DFT results

[LAK] AlNi2Sc [P63/mmc, no. 194]: N(E) within ~0.2 eV of EF = 0.795 states/eV per atom
[OFR2] SrNiSiN [P4/nmm] (remark: doubtful: it includes the strain energy of another functional's geometry): enthalpy of formation = -0.90 eV/atom
[HISS] As2SSc3 [Immm, no. 71], at 20 GPa: theoretical bandgap = 0.00 eV
[HISS] CaIr2ScTa [I-4m2, no. 119]: N(E) within ~0.2 eV of EF = 0.498 states/eV per atom
[DFT-PBEsol] In3LaY2 [P4/mmm, no. 123]: volume per atom = 26.8 Å³ per atom
[CAM-B3LYP] Cd2Be2S3Se [Amm2], at 5 GPa: theoretical smallest direct gap = 5.451 eV
[DFT-PBEsol] EuScZn4 [Pmmm]: K0 = 63 GPa
[DFT-HSE06] LaNbO4 [I41/a], -3% uniaxial strain along [001]: theoretical smallest direct gap = 5.773 eV [observed: unstrained LaNbO4 (monoclinic fergusonite, C2/c): band gap = 4.35 eV (powder, UV-vis diffuse reflectance)]
[r2SCAN+D4] Cs2F6LiRb3 [C2, no. 5]: ε∞ (isotropic average) = 2.105, static refractive index n(0) averaged over directions = 1.451
[OFR2] AgAu3Bi2 [I4/mmm, no. 139]: enthalpy of formation = 0.09 eV/atom
[HSEsol+SOC] Ba3O9Sc2Zr [P-3m1, no. 164], +3% biaxial strain in the (11-20) plane: volume per atom = 14.7 Å³ per atom
[DFT-r2SCAN] AlBa2GaSn2Zn4 [Amm2, no. 38]: N(E) within ~0.4 eV of EF = 0.328 states/eV per atom, frequency of the highest optical mode at Γ in the computed cell = 256.0 1/cm, BaZn2AlSn–BaZn2GaSn mixing energy (I4mm endmembers as reference) = 0.974 meV/atom
[evGW0@r2SCAN] Ba2BeN2 [I4/mmm, no. 139], +1.5% uniaxial strain along [100], other dimensions held: theoretical smallest direct gap = 1.781 eV
[DFT-HSE06] beryllium monosulfide [P42/mnm, no. 136], +1.5% biaxial strain in the (001) plane: theoretical bandgap = 4.39 eV [observed: unstrained BeS (F-43m): band gap = 5.5 eV]
[DFT-PBEsol] O12Sc2WY4 [P1, no. 1] (remark: doubtful): electron effective mass m* = 3.58 m_0
[SevenNet-0 (machine-learned potential)] AlMoNbTi [P4mm, no. 99]: K0 = 157 GPa
[PBEsol+DMFT] ordered Mo0.75W0.25 [Pm-3n, no. 223]: largest persistent d-electron local moment in the paramagnet = 0.064 μB, maximum equal-time d-shell moment = 1.749 μB, quasiparticle mass enhancement = 1.077
[MACE-MPA-0 (machine-learned potential)] InMgZr2 [I4/mmm, no. 139]: wavenumber of the lowest-lying optical phonon at the Brillouin zone centre (negative if imaginary) = 110.0 1/cm
[DFT-PBEsol] CaS3Sn2 [P-3m1, no. 164]: elastic modulus C13 = 47.61 GPa, elastic modulus C33 = 94.31 GPa, elastic modulus C44 = 49.94 GPa, Poisson's ratio νH in the Hill approximation = 0.269, longitudinal acoustic velocity (polycrystalline average) = 4.934 km/s, vt (polycrystal) = 2.774 km/s
[WC] palladium diantimonide [Pnnm, no. 58], +2.4% uniaxial strain along [010], other dimensions held: N(E) within ~0.2 eV of EF = 0.414 states/eV per atom, E_strain = 7.762 meV/atom, axial stress under uniaxial loading (tensile positive) = 3.946 GPa
[MACE-MPA-0 (machine-learned potential)] CdMg2O4Zn [P-4m2, no. 115]: K0 = 105 GPa
[DFT-HSE06] zinc-blende beryllium monoxide: volume per atom = 6.8 Å³ per atom [observed: BeO (P63mc): volume = 6.90 Å³/atom (diffraction)]
[DFT-r2SCAN] WN2 [Fd-3m], +3.6% biaxial strain in the (001) plane, other dimensions held: E_strain = 52.60 meV/atom, direction-averaged in-plane stress σip (positive for tension) = 8.674 GPa
[DFT-PBEsol] AlAs2In2P [Cm, no. 8]: longitudinal acoustic velocity (polycrystalline average) = 4.753 km/s, vt (polycrystal) = 2.604 km/s, Debye temperature from elastic constants = 294.5 K
[DFT-HSE06] NaSbTe2 [P4mm, no. 99]: volume per atom = 32.1 Å³ per atom
[SevenNet-l3i5 (machine-learned potential)] LaHg3Al [I4mm], -1% biaxial strain in the (001) plane (remark: without LO-TO splitting): highest Γ-point phonon frequency = 268 1/cm
[DFT-r2SCAN] AlTa [I41/amd, no. 141]: a-axis lattice constant = 3.930 Å, unit-cell edge length c = 8.624 Å, density = 10.37 g/cc, mean NN distance = 2.779 Å
[SG4] CdHgS4Zn2 [P-42m, no. 111]: electron effective mass m* = 0.11 m_0
[PET-OMAD-S (machine-learned potential)] CdSSnTe [Pmm2, no. 25]: enthalpy of formation = -0.35 eV/atom
[DFT (LDA)] F8Pb2Ti [C2/m, no. 12]: direction-averaged hole mass mh (harmonic mean) = 1.059 m_0, GH = 17.81 GPa, VRH-averaged elastic modulus E = 49.84 GPa, Poisson's ratio νH in the Hill approximation = 0.399
[DFT-r2SCAN] TaW3 [Immm, no. 71], -1% biaxial strain in the (001) plane (remark: without LO-TO splitting): highest Γ-point phonon frequency = 225 1/cm
[DFT (LDA)] AgAs2AuO4 [Pm, no. 6]: volume per atom = 13.4 Å³ per atom